DFT results

compound, space group, theory, volume [Å^3/atom], measured
tetragonal La4Mg3MnBi4, P-42m, r2SCAN+rVV10, 29, -
trigonal BiAlTeO6, P312, DFT (r2SCAN), 12, -
rhombohedral PrSmAl2O6, R32, DFT (r2SCAN), 11, -
monoclinic Th2CdZnAs2N2, P2/m, r2SCAN+rVV10, 20, -
triclinic KAlSi3O8, P-1, DFT-PBEsol, 14, -
monoclinic Sc4Se5S, C2/m, DFT (r2SCAN), 24, -
TaMoTeF15, P-3, r2SCAN+rVV10, 14, -
Ag15In8Ga8MoTe16Se16, P2, r2SCAN+rVV10, 29, -
monoclinic BaAg7FeV7F48, Cm, DFT (r2SCAN), 14, -
LaP3O9, C2221, DFT (r2SCAN), 14, volume 13.90 Å³/atom (diffraction)
hexagonal La2O3, P63mc, DFT (r2SCAN), 17, La2O3 (Ia-3): volume 18.62 Å³/atom (diffraction)
monoclinic SrGa4O7, C2/c, DFT (r2SCAN), 14, volume 14.11 Å³/atom (diffraction)
hexagonal Ba3SnTe5, P63, r2SCAN+rVV10, 38, -
orthorhombic SnB2O4, Pbcn, DFT (r2SCAN), 12, -
cubic GdTe, Fm-3m, DFT (r2SCAN), 30, -
rhombohedral K3NaCaCl6, R-3c, DFT (r2SCAN), 28, -
D023-ZrGa3, I4/mmm, revTPSS, 17, -
Lu2Nb3N, P4/nmm, DFT (r2SCAN), 18, -
rhombohedral (H3O)HgF3, R3c, r2SCAN+rVV10, 10, -
YPtNbO6, Pna21, DFT (r2SCAN), 12, -
Heusler Cu2TiIn, Fm-3m, hybrid DFT (HSE06), 15, volume 15.05 Å³/atom (diffraction)
Hg3GaF6, R-3m, r2SCAN+rVV10, 17, -
monoclinic La3WO7, P21/m, r2SCAN+U, 15, -
orthorhombic TiVO4, Pmma, r2SCAN+rVV10, 11, -
monoclinic CaAu2HfO4, C2/c, DFT (r2SCAN), 15, -
orthorhombic ZnSiSe, Pmn21, DFT (r2SCAN), 22, -
rhombohedral Np2Te3, R-3m, r2SCAN+rVV10, 37, -
GeSi7, Pmn21, hybrid DFT (HSE06), 20, -
cubic Cu2O(SeO3), -, r2SCAN+U, 13, -
orthorhombic SrBiO2I, Cmcm, DFT (r2SCAN), 23, volume 22.80 Å³/atom (diffraction)
tetragonal Nb2Ru5SiB2, P4/mbm, DFT (r2SCAN), 12, -
rhombohedral Rb2BiSbTe4, R-3m, r2SCAN+rVV10, 38, -